PBEsol, Reuss's bound at 300 K gives ScCuGe in #189 a Reuss lower bound on the bulk modulus at T = 300 K from GGA-PBEsol of 111.4 GPa. PBEsol, Reuss's bound at 300 K predicts that Y2PaNH4 in R3m has a Reuss lower bound on the bulk modulus at T = 300 K from GGA-PBEsol of 110 GPa. PBEsol, Reuss's bound at 300 K gives RaOs4Sb12 in #204 a Reuss lower bound on the bulk modulus at T = 300 K from GGA-PBEsol of 104.1 GPa. Measurements on ThS2 (Pnma) find a bulk modulus of 195 GPa. PBEsol, Reuss's bound at 300 K predicts that thorium disulfide (ThS2) in #225 has a Reuss lower bound on the bulk modulus at T = 300 K from GGA-PBEsol of 93 GPa. PBEsol, Reuss's bound at 300 K predicts that BaB2C6 in #42 has a Reuss lower bound on the bulk modulus at T = 300 K from GGA-PBEsol of 92.9 GPa. Measurements on YbAs (Fm-3m) find a bulk modulus of 85 GPa (295 K, synchrotron powder X-ray diffraction under pressure). PBEsol, Reuss's bound at 300 K predicts that ytterbium arsenide (YbAs) in #225 has a Reuss lower bound on the bulk modulus at T = 300 K from GGA-PBEsol of 61.6 GPa. PBEsol, Reuss's bound at 300 K predicts that Li4Ti11B6O12 in #150 has a Reuss lower bound on the bulk modulus at T = 300 K from GGA-PBEsol of 196.2 GPa. PBEsol, Reuss's bound at 300 K predicts that Zr5Sn4 in #193 has a Reuss lower bound on the bulk modulus at T = 300 K from GGA-PBEsol of 110.6 GPa. PBEsol, Reuss's bound at 300 K predicts that Hf2Zr3Ir3N in #193 has a Reuss lower bound on the bulk modulus at T = 300 K from GGA-PBEsol of 194.5 GPa. PBEsol, Reuss's bound at 300 K predicts that Ti2BC in #164 has a Reuss lower bound on the bulk modulus at T = 300 K from GGA-PBEsol of 182 GPa. PBEsol, Reuss's bound at 300 K predicts that lutetium tetraboride (LuB4) in #127 has a Reuss lower bound on the bulk modulus at T = 300 K from GGA-PBEsol of 178.7 GPa. PBEsol, Reuss's bound at 300 K gives YRhB4 in Cmmm a Reuss lower bound on the bulk modulus at T = 300 K from GGA-PBEsol of 217.9 GPa.